Formula  Space group  System  Method  Remark  Result  measured
lithium chromium oxide  Cmcm, No. 63  -  PBEsol  -  density ρ 4.354 g/cc; average nearest-neighbor distance 2.005 Å; a 2.899 Å; unit-cell parameter b 4.830 Å; lattice parameter c 9.909 Å; average Li-site bond length (2 nearest neighbors) 2.083 Å  -
palladium silicide  I4/mmm, No. 139  -  vdW-DF2  without LO-TO splitting  maximum zone-center phonon frequency (no LO-TO splitting) 245 1/cm  -
Te2SeSO8  Cm  +2% biaxial strain in the (010) plane  r2SCAN  -  strain energy per atom 2.416 meV/atom; half-trace of the in-plane stress tensor (compression negative) 1.185 GPa  -
ordered Sc₀.₈Ga₀.₂N  Immm, No. 71  -  PBEsol  -  effective mass of electrons 0.27 m₀  -
AlB₆N₄P₃  R3m, No. 160  -  MACE-MPA-0 (machine-learned potential)  without LO-TO splitting  maximum zone-center phonon frequency (no LO-TO splitting) 1074 1/cm  -
ZrRuN  P4/nmm, No. 129  -  r²SCAN-L  -  formation enthalpy -1.10 eV/atom  -
Mn₂FeCoHfZrSi₄  P2, No. 3  -  r²SCAN+rVV10  -  formation enthalpy -0.61 eV/atom  -
K2CdSiTe4  I-42m  +2.4% shear strain between [110] and [001]  PBEsol  doubtful  total (electronic + ionic) dielectric constant 10.8  -
Na₂CdPbO₄  I-42m, No. 121  -  HSE06  -  volume per atom 16.6 Å³ per atom  -
Zr2N  I41/amd  -  r2SCAN  -  lowest optical phonon frequency at Γ (imaginary shown as negative) 160.1 1/cm  -
CaMgRh2O2  Fmmm  -  HSE06  -  theoretical VBM–CBM gap 0.00 eV  -
Pb2Hg2Zn3Te7  R3m  -  r²SCAN+rVV10  -  theoretical minimum direct band gap 1.090 eV  -
ordered Mg₀.₂Cd₀.₈Te  I-4, No. 82  -  r2SCAN  -  total (electronic + ionic) dielectric constant 9.9  -
Ti₂Si₃C₅  P3m1, No. 156  at the lattice parameters of W₂Si₃C₅  r2SCAN  without LO-TO splitting  maximum zone-center phonon frequency (no LO-TO splitting) 816 1/cm  -
ordered Sn₀.₅Ge₀.₅O₂  Cmmm, No. 65  biaxial ε_∥ = +1.5%, (001) plane  PET-OMat-S+D3(BJ) (machine-learned potential)  -  volume per atom 11.2 Å³ per atom  -
indium antimonate  I-4, No. 82  -  PBEsol  doubtful: it relaxed to a cell whose proportions differ from the given one's by over 8%  formation enthalpy -1.23 eV/atom  -
CClN  Pmmn, No. 59  6 GPa  rVV10  -  volume per atom 14.8 Å³ per atom  CClN (Pmmn) at ambient pressure: volume = 21.63 Å³/atom (diffraction)
BaZnBO₃F  P-6, No. 174  biaxial ε_∥ = +2%, (11-20) plane  PET-MAD-S 1.6 (machine-learned potential)  -  strain energy per atom 4.350 meV/atom; half-trace of the in-plane stress tensor (compression negative) 2.551 GPa  -
RbHgScF₆  P312, No. 149  under uniaxial strain of +1.2% in the [11-20] direction  PET-OMat-S+D3(BJ) (machine-learned potential)  -  volume per atom 19.3 Å³ per atom  -
La₂AgF₈  C2/m, No. 12  -  r²SCAN+rVV10  -  density of states N(E) averaged over approximately E_F ± 0.4 eV 0.248 states/eV per atom  -
HfTi3Zn4  I4/mmm  -  HSE06  doubtful: the cell and its end members may not have kept one structure  mixing energy relative to TiZn and HfZn in the P4/mmm structure 102.3 meV/atom  -
SrCuTeF  P4/nmm, No. 129  under uniaxial strain of +2.4% in the [100] direction  r²SCAN+SOC  -  volume per atom 20.9 Å³ per atom  -
WOCl4  I4  +1% biaxial strain in the (001) plane, other dimensions held  SOGGA  -  theoretical VBM–CBM gap 1.89 eV  -
B3GaP4  P3m1  -  HSE06  -  formation enthalpy -0.27 eV/atom  -